- ordered Zn₀.₂₅Cd₀.₇₅S (Pm3̄m): r2SCAN highest zone-centre vibration of the computed cell 274.8 cm⁻¹
- corundum-type V₂O₃ (R3̄c): PBEsol+DMFT largest lasting moment of a d shell in the paramagnet 1.620 μB, largest instantaneous moment of a d shell 2.059 μB, mass enhancement of the quasiparticles 4.841
- ScZrRuRh (P4mm): HSE12 (remark: doubtful) density of states within about 0.2 eV of the Fermi level 0.213 states/eV per atom, mean Fermi velocity 3.562 10⁵ m/s
- ordered InSe₀.₅S₀.₅ (Pmn2₁): PBEsol (remark: doubtful: it relaxed to a cell whose proportions differ from the given one's by over 8%) calculated smallest direct gap 1.242 eV
- V₂Ta₂CN (Imm2): HSE06 calculated band gap 0.00 eV
- Sr4ZrPb3O12 (P-1), +1.6% biaxial strain in the (010) plane, other dimensions held: r2SCAN energy relative to the unstrained cell 6.850 meV/atom, mean in-plane stress, positive in tension 4.563 GPa
- MnCr₂Ta (F4̄3m), (111) biaxial strain, ε = -1.2%: HSE06 volume 12.5 Å³/atom
- BaAuNaSe₂ (P2/c): PBEsol lowest optical phonon at the zone centre (negative if imaginary) 37.54 cm⁻¹, mean electronic relative permittivity 5.857, long-wavelength refractive index (mean over directions) 2.420
- PbCdNa₂ (F4̄3m): r²SCAN+rVV10 volume 24.7 Å³/atom; vs measured: volume = 25.22 Å³/atom (diffraction)
- RuNiCuAl3 (Amm2): r²SCAN+rVV10 formation energy -0.38 eV/atom
- δ-Sb₂Te, (0001) biaxial strain, ε = +3%: BEEF-vdW lowest optical phonon at the zone centre (negative if imaginary) 20.51 cm⁻¹
- PtCs₂F₄Cl₂ (I4/mmm), uniaxial strain ∥ [001]: -2%: r2SCAN volume 22.6 Å³/atom